First-principles data

Task: estimate the BLYP result for NiCoFe₂ (110) (space group P4/mmm) (6.1 Å thin film).
Answer: net moment 1.99 μB per atom

Task: estimate the LDA result for the (10-10) surface of WAl5 (space group P6322) (12.6 Å film).
Answer: work function 4.32 eV

Q: What does revPBE give for TaTi3Si4 (space group Pmmm)?
A: The volume is 15.3 Å³ per atom.

Task: estimate the GGA-PBE result for oxygen at the nitrogen position (ON) (site 1 of 3) in Sc₃GaN₄ (space group Pmmm) (12.5% O doping).
Answer: computed widest gap near the Fermi level 0.864 eV and computed gap between filled and empty levels 0.000 eV

Task: estimate the GGA-PBE result for GeSi₂N₄ (010) (space group P2₁/m) (7.4 Å thin film).
Answer: ionization potential 5.82 eV

Q: What does GGA-PBEsol give for ScLiTe₄ (space group P2₁/c)?
A: The shortest distance between two atoms is 2.774 Å.

Task: estimate the revPBE result for PtRh (110) (space group P4/mmm) (3.8 Å thin film).
Answer: work function 5.41 eV

Task: estimate the GGA-PBEsol result for YInN2 (space group R-3m).
Answer: computed widest gap near the Fermi level 1.651 eV and computed gap between filled and empty levels 1.651 eV

Task: estimate the GGA-PBE result for CoPdO₂ delafossite (112̄0) (7.2 Å thin film).
Answer: work function 4.68 eV
Experiment gives CoPdO2 (R-3m) a work function of 7.8 eV (single crystal, (0001) face, scanning tunnelling microscopy).

Q: What does PBE0@PBE give for Tl₃Cl₂I (112̄0) (space group P6̄m2) (4.6 Å thin film)?
A: The computed band gap is 4.34 eV.

Q: What does GGA-PBEsol give for lead at the indium position (PbIn) (site 1 of 2) in Ga₃In₂As₅ (space group Cm) (sublattice concentration 1/6) (remark: doubtful)?
A: The substitution energy is 1.12 eV.

Task: estimate the MACE-MPA-0+D3(BJ) (machine-learned potential) result for LiBiSb7InTe14 (space group Pm).
Answer: bulk modulus 38 GPa